Calculated properties

| compound | symmetry | system | functional | remark | result | experiment |
|---|---|---|---|---|---|---|
| In2Ga2PSb3 | #99 | - | PBEsol | - | formation energy 0.10 eV/atom | - |
| PrPtPdGa | #186 | - | PET-OMat-S (machine-learned potential) | - | elastic constant C44 30.18 GPa; Poisson's ratio (Hill average) 0.346; longitudinal speed of sound in a polycrystal 3.666 km/s; transverse speed of sound in a polycrystal 1.777 km/s; elastic Debye temperature 217.1 K | - |
| Ra4SrTe5 | #166 | - | PBEsol | - | hole mass (harmonic mean over directions) 0.365 m_e | - |
| MnIr3Al2 | P-3m1 | at 10 GPa | PBEsol | - | magnetic moment 0.67 μB/atom | - |
| GaGeP | #156 | - | PET-OMat-S (machine-learned potential) | - | shear modulus (Hill average) 46.76 GPa; Young's modulus (Hill average) 113.7 GPa; elastic constant C11 134.6 GPa; elastic constant C12 36.82 GPa; elastic constant C13 27.14 GPa; elastic constant C33 149.1 GPa | - |
| Fe2AlGe | #139 | - | PET-OMat-S (machine-learned potential) | - | volume 11.8 Å³/atom | - |
| Pt3Cu2Al | #65 | - | SevenNet-0 (machine-learned potential) | - | lowest optical phonon at the zone centre (negative if imaginary) 49.56 cm⁻¹ | - |
| Ir8Ag | #139 | - | SevenNet-l3i5 (machine-learned potential) | - | lowest optical phonon at the zone centre (negative if imaginary) 80.98 cm⁻¹ | - |
| Pd5Sn2 | P4/mmm | - | HSE06 | without LO-TO splitting | highest zone-center phonon 216 cm-1 | - |
| MgZr2Pt9 | #123 | +2% biaxial strain in the (110) plane, other dimensions held | HSE06 | - | calculated band gap 0.00 eV | - |
| ScTi5N6 | #12 | - | r2SCAN | - | calculated band gap 0.00 eV | - |
| Ba4PbO5 | I4/m | - | HSE06 | doubtful | electron effective mass 0.58 m_e | - |
| W2Fe6SiGe3 | #107 | - | MACE-MPA-0 (machine-learned potential) | - | volume 11.8 Å³/atom | - |
| La3YSc2O6 | C2/m | -1% uniaxial strain along [001] | r2SCAN | - | volume 19.9 Å³/atom | - |
| Pt2Si3 | #194 | - | MS1 | - | density of states within about 0.2 eV of the Fermi level 0.272 states/eV per atom | - |
| Ti3Fe4Ga | #123 | +1.5% biaxial strain in the (001) plane | PET-OMat-S (machine-learned potential) | - | volume 12.9 Å³/atom | - |
| V2Pt3S4Se6 | P3m1 | +0.75% biaxial strain in the (0001) plane | HSE06+D3(BJ) | - | largest spin moment on one atom 1.391 μB | - |
| Mn5Pt | Cmmm | +1.12% shear strain between [001] and [100] | r2SCAN | - | magnetic moment 0.00 μB/atom | - |
| Ag2CuPO4 | #1 | - | BLYP | - | calculated smallest direct gap 1.066 eV | - |
| C14H12CoN2O10 | P-1 | at 8 GPa | LDA+U | - | largest spin moment on one atom 0.000 μB | - |
| HgInTeI | #156 | -0.8% biaxial strain in the (0001) plane | SCAN | - | electron effective mass 0.14 m_e | - |
| Ge2H6O2Se | #63 | on the lattice of Ge2H6O2S | r²SCAN+D3(BJ)-ATM | doubtful | hole mass (harmonic mean over directions) 1.238 m_e | - |
| PbZn3SSe3 | Pmm2 | - | PBEsol | doubtful | hole mass (harmonic mean over directions) 0.669 m_e | - |
| Ga3AlPAs3 | #25 | - | r²SCANh | - | calculated smallest direct gap 2.012 eV | - |
| WAlO4 | #47 | - | r2SCAN | - | volume 10.2 Å³/atom | WAlO4 (C2/m): volume = 9.78 Å³/atom (diffraction) |
| Fe5Pt4Co | P4/mmm | - | HSEsol | - | calculated band gap 0.00 eV | - |
| MnSn2 | #140 | +2.4% biaxial strain in the (110) plane, other dimensions held | r2SCAN | - | density of states within about 0.2 eV of the Fermi level 0.575 states/eV per atom; spin polarisation near the Fermi level -30.36 %; largest spin moment on one atom 3.798 μB; energy relative to the unstrained cell 9.483 meV/atom; mean in-plane stress, positive in tension 2.796 GPa | unstrained MnSn2 (tetragonal, I4/mcm): ordered moment = 2.3 μB (for Mn, neutron diffraction) |
| Na2InScSe4 | I-4 | - | HSE06 | doubtful: it relaxed to a cell whose proportions differ from the given one's by over 8% | volume 30.7 Å³/atom | - |
| In3BSb4 | P4/mmm | - | PET-MAD-S 1.6 (machine-learned potential) | - | lowest optical phonon at the zone centre (negative if imaginary) -353.1 cm⁻¹ | - |
| CoAg2Cu | #123 | - | PBEsol | - | elastic Debye temperature 307.5 K | - |
| CuSeO3 | #11 | - | PBEsol | - | volume 11.2 Å³/atom | CuSeO3 (P-1): volume = 13.20 Å³/atom (diffraction) |
| Sc4AsSe4 | #12 | - | PET-OMAD-S (machine-learned potential) | - | formation energy -1.70 eV/atom | - |